Compound & Symmetry & Case & Theory & Remark & Result & experiment \\
\hline
chalcopyrite silver aluminum ditelluride & - & Lu$_\text{Ag}$ defect, 1 in 10 & HSE06+SOC & doubtful: the k-mesh, or the interpolation on it, may be too coarse & calculated largest E$_g$ near the Fermi energy 1.630 eV; M$_{tot}$ per cell 0.000 μ_B; maximum local spin moment 0.000 μ_B & undoped AgAlTe2 (I-42d): band gap = 2.27 eV (300 K, room-temperature measurement quoted from Tell et al.) \\
Pb$_6$S$_2$Se$_3$Te & P-1 & neutral V$_\text{Pb}$ defect (next to 2 S, 3 Se and 1 Te), 36-atom cell & BEEF-vdW & - & calculated largest E$_g$ near the Fermi energy 0.743 eV; calculated energy separation between the highest filled and lowest empty states 0.000 eV & - \\
MgSSe$_2$Zn$_2$ & I-4m2 & neutral V$_\text{S}$ defect, 54-atom cell & DD-r2SCANH & - & calculated largest E$_g$ near the Fermi energy 2.894 eV; calculated energy separation between the highest filled and lowest empty states 2.894 eV & - \\
LiAg2BiCl6 & R3 & neutral Bi-on-Ag antisite (site 2 of 2), 30-atom cell & HSE06 & - & calculated largest E$_g$ near the Fermi energy 2.986 eV; calculated energy separation between the highest filled and lowest empty states 2.986 eV & - \\